Computed values

formula & space group & case & functional & remark & result & lab value \\
\hline
beta-CdH2O2 & - & nanosheet, 3 layers & r2SCAN & - & valence band maximum below the vacuum level 4.49 eV & - \\
InGaSSe & R3m & - & PET-OMat-S+D3(BJ) (machine-learned potential) & - & bulk elastic modulus 27 GPa & - \\
BST 50/50 & I4mm & neutral vacancy on the O sublattice (5-fold site), 30-atom cell & PBEsol & - & average nearest-neighbor outward relaxation at the defect site 0.100 Å; largest host-atom relaxation distance 0.212 Å & - \\
(101)-oriented Mn2BaP2 surface & I4/mmm & 10.8 Å film & PBEsol & - & electronic DOS in a window of about ±0.2 eV centered on the Fermi energy 0.694 states/eV per atom; spin polarization near the Fermi level -40.94 %; largest on-site spin moment 2.791 Bohr magnetons & - \\
InAs & - & (110) film, about 13 Å thick, with Sb for the outermost As & LDA & - & computed lowest direct bandgap 0.237 eV & - \\
tantalum disilicide & - & (0001) surface slab, about 9 Å thick, with Hf for the outermost Ta & PBE & - & electronic DOS in a window of about ±0.2 eV centered on the Fermi energy 0.594 states/eV per atom & - \\
(100)-oriented Ga3Nb surface & I4/mmm & 5.7 Å film & WC & - & electronic DOS in a window of about ±0.2 eV centered on the Fermi energy 0.741 states/eV per atom & - \\
titanium monosilicide & Pnma & Zn-for-Si substitution, under +2.4% of biaxial strain in the (100) plane, 12.5% Zn & PBE & - & electronic DOS in a window of about ±0.4 eV centered on the Fermi energy 0.537 states/eV per atom & - \\
TiTaSi2 & - & (010) surface slab, about 10 Å thick (on the ordered crystal's own axes) & PBEsol & - & lattice parameter a 3.688 Å; b-axis length 6.420 Å; mean distance to the closest neighbouring atom 2.460 Å; separation of the outermost nuclei along the surface normal 9.114 Å & - \\
(0001)-oriented β-trigermanium tetranitride surface & P63/m & 6.1 Å film & LDA & - & γ_surf 2.31 J m⁻² & - \\
MoNbN2 & P3m1 & - & r2SCAN & - & electronic DOS in a window of about ±0.4 eV centered on the Fermi energy 0.312 states/eV per atom & - \\
PtPdSi2 & Pmn21 & (100) surface, 7.1 Å film & WC & doubtful: it includes the strain energy of another functional's geometry & γ_surf 1.65 J m⁻² & - \\
gamma-InSe & R3m & sheet, 3 layers & r2SCAN+D3(BJ) & - & EA 4.58 eV & InSe (layered, R3m): electron affinity 4.45 eV (few layers) \\
aluminium arsenide & - & (110) surface slab, about 14 Å thick, with N for the outermost As & PBE & - & electron work function 4.71 eV & - \\
(001)-oriented C54 titanium disilicide surface & Fddd & 12.8 Å film & PBE & doubtful: it includes the strain energy of another functional's geometry & γ_surf 1.92 J m⁻² & - \\
Sn3SiGe4 & R3 & - & PBE & - & volume 25.1 Å^3/atom & - \\